[PBE0@PBE] hexagonal yttrium orthoaluminate: calculated band gap = 6.1 eV
[GGA-PBE] Bi3 Ge1 Sb1 Te7 [P3m1, No. 156]: calculated band gap = 0.3 eV
[GGA-PBEsol] BaZnOS (barium zinc oxysulfide) [Cmcm, No. 63], +3.6% biaxial strain in the (100) plane, other dimensions held: calculated band gap = 2.2 eV [lab value: unstrained BaZnOS (Cmcm): band gap 3.9 eV (powder, diffuse reflectance)]
[PW91] Hf3 O8 V1 [P-4m2, No. 115], at 6 GPa (remark: doubtful: the gap is so narrow that the bands may be crossed or inverted): calculated band gap = 0.1 eV
[RPBE] Sn3N4 (tin nitride) [I-43d, No. 220]: calculated band gap = 0.3 eV [lab value: Sn3N4 (γ, spinel, Fd-3m): band gap 1.55 eV]
[RPBE+SOC] zinc-blende cadmium telluride [F-43m, No. 216]: calculated band gap = 0.4 eV [lab value: band gap 1.56 eV (bulk)]
[HSE06@PBE] InGaO3 [R32], -0.75% biaxial strain in the (10-10) plane: calculated band gap = 2.9 eV [lab value: unstrained InGaO3 (β-Ga2O3 type, C2/m): band gap 3.3 eV (approximate)]
[PBE0] Na2S (sodium sulfide) [Pnma, No. 62]: calculated band gap = 3.8 eV
[LDA] B4 Co2 Mo1 [Immm, No. 71], -2% uniaxial strain along [001]: calculated band gap = 0.0 eV
[PBE0] Al2 Bi1 La1 O6 [P4/nbm, No. 125]: calculated band gap = 4.7 eV
[LDA] Hg1 Pb1 S2 [P3m1, No. 156]: calculated band gap = 0.6 eV
[LDA] ordered Zr0.5Ti0.5O2 [R-3m, No. 166]: calculated band gap = 1.5 eV [lab value: Zr0.5Ti0.5O2 (alloy, Pbcn): band gap 3.65 eV (diffuse reflectance at room temperature)]
[GGA-PBE] ordered Ga0.5Al0.5N [P3m1, No. 156], +0.75% biaxial strain in the (0001) plane: calculated band gap = 2.6 eV
[r²SCAN] ZnO (zinc oxide) [F-43m, No. 216]: calculated band gap = 1.1 eV [lab value: band gap 3.27 eV (zinc blende)]
[PBE+D3(BJ)+SOC] F6 K1 Mg2 Rb1 [P4/mmm, No. 123], -2.4% biaxial strain in the (001) plane: calculated band gap = 7.6 eV
[GGA-PBEsol] F12 Pd1 Pt1 Rb4 [R-3m, No. 166], -2.4% biaxial strain in the (0001) plane, other dimensions held: calculated band gap = 1.5 eV
[GGA-PBEsol] Li2SnF6 (lithium hexafluorostannate) [P-31m, No. 162], +1% uniaxial strain along [11-20], other dimensions held: calculated band gap = 4.9 eV
[PBEsol+D3] RbSO2F (rubidium fluorosulfite) [P2_1/m, No. 11]: calculated band gap = 3.7 eV
[GGA-PBE] ordered HfS0.5Se1.5 [Cm, No. 8]: calculated band gap = 0.6 eV [lab value: HfS0.5Se1.5 (alloy, P-3m1): band gap 1.35 eV (300 K, optical absorption edge)]
[GGA-PBE] Bi1 Sb1 Te3, 2D sheet: calculated band gap = 0.7 eV
[GGA-PBEsol] ordered Mo0.5W0.5N [P-6m2, No. 187], +0.8% biaxial strain in the (10-10) plane: calculated band gap = 0.0 eV
[HSE06@PBE] Ba2YNbO6 (BYNO) [Fm-3m, No. 225], +1.5% uniaxial strain along [111], other dimensions held: calculated band gap = 4.8 eV [lab value: unstrained Ba2YNbO6 (Fm-3m): band gap 3.8 eV (powder, diffuse reflectance)]
[LDA] TeO2 (tellurium dioxide) [P4_32_12, No. 96]: calculated band gap = 2.7 eV [lab value: optical gap 3.75 eV (α)]
[HSE06@PBE] ordered SnS1.25Se0.75, 2D sheet: calculated band gap = 1.7 eV
[HSE06@PBE] As1 Bi3 Ca2 Mg4 [Cm, No. 8], -1.2% uniaxial strain along [001]: calculated band gap = 1.0 eV
[HSE06@PBE] Mg5 O6 Zn1 [Cm, No. 8]: calculated band gap = 4.5 eV
[GW (G₀W₀@PBE)] LiAlO2 (lithium aluminate) [R-3m, No. 166]: calculated band gap = 6.0 eV
[SCAN] C5 Ge2 Si4 Sn3 [Cm, No. 8], at 3 GPa: calculated band gap = 0.0 eV
[GGA-PBE] HfSi2O6 [C222], +1.5% shear strain between [001] and [100]: calculated band gap = 4.9 eV
[WC] N3 Sc2 Y1 [C2/m, No. 12], +1% biaxial strain in the (001) plane: calculated band gap = 0.0 eV
[HSE06@PBE] ordered Ge1.5Si1.5N4 [C2, No. 5]: calculated band gap = 4.5 eV
[GLLB-SC] Ge1 O6 Si1 Zr1 [P2, No. 3], at 5 GPa: calculated band gap = 8.5 eV